GeO6PbTi2 [P4/mmm], at p = 10 GPa by PET-OMAD-S (machine-learned potential) => V/N 11 Å³/atom
CdS2Zn [P3m1] by PBEsol+D3 => incompressibility 77 GPa
GeSi3TaTi3 [Pm] by DFT (PBE) (remark: doubtful: it includes the strain energy of another functional's geometry) => heat of formation -0.4 eV per atom
wurtzite cadmium sulfide, -0.75% (0001) biaxial strain by r2SCAN meta-GGA => theoretical lowest direct band-gap energy E_dir 1.515 eV; vs experimental value: unstrained CdS (P63mc): band gap = 2.42 eV (bulk)
LiSnSr [P6_3/mmc], +1% (0001) biaxial strain by DFT (PBEsol) => strain component in the direction normal to (0001) -0.537 %
OsFe3B4 [Pm], +1% biaxial strain in the (001) plane by DFT (PBE) => magnetization M 0.6 μB/atom
Ge2Hg3K2S8 [C2], ε_[100] = -1.5%, uniaxial by DFT (PBE) => theoretical E_gap 1.6 eV; vs experimental value: unstrained Ge2Hg3K2S8 (C2): band gap = 2.7 eV
Al2LaO6Y [R32], ε_[0001] = -0.5%, uniaxial by DFT (PBE) => V/N 11 Å³/atom
hafnium titanate (HfTiO4) [I-4m2], +1.5% (001) biaxial strain by DFT (PBE) => cell length a 3.969 Å, lattice parameter c 9.961 Å, density 6.144 g/cc, nearest-neighbor distance averaged over all atoms 2.002 Å, shortest O nearest-neighbour distance 1.977 Å, longest O–neighbour distance in the first coordination sphere 2.133 Å; vs experimental value: unstrained HfTiO4 (Pbcn): density = 7.21 g/cm³
beta-O4TeV by PBE+U => cell length a 5.141 Å, cell length b 5.044 Å, lattice parameter c 12.80 Å, conventional unit cell angle β 106.4 °; vs experimental value: a = 4.392, b = 13.515 Å (beta, monoclinic, single crystal, 10 K, single-crystal neutron diffraction, on the paper's own axes)
SnMoS2Se2, sheet by r2SCAN meta-GGA (remark: doubtful) => DOS within ~0.2 eV of EF 0.331 states/eV per atom
CNNbW [Pmma], -4.5% equibiaxial strain in (001), other strain components zero by r2SCAN meta-GGA (remark: doubtful) => strain-induced change in total energy 127.5 meV atom⁻¹
O4PV [Cmmm], +2.4% (001) biaxial strain by DFT (PBEsol) => magnetization M 0.0 μB/atom
NbRu [R-3m] by DFT (PBEsol) => DOS within ~0.2 eV of EF 1.233 states/eV per atom, mean Fermi speed 4.409 10⁵ m/s
CsCl-type TlI [Pm-3m] by B3PW91 => theoretical E_gap 2.8 eV; vs experimental value: TlI (Cmcm): band gap = 2.79 eV
Al2CNZr4 [P312] by DFT (PBEsol) => density 5.586 g/cc, nearest-neighbor distance averaged over all atoms 2.441 Å, cell length a 5.644 Å, lattice parameter c 14.38 Å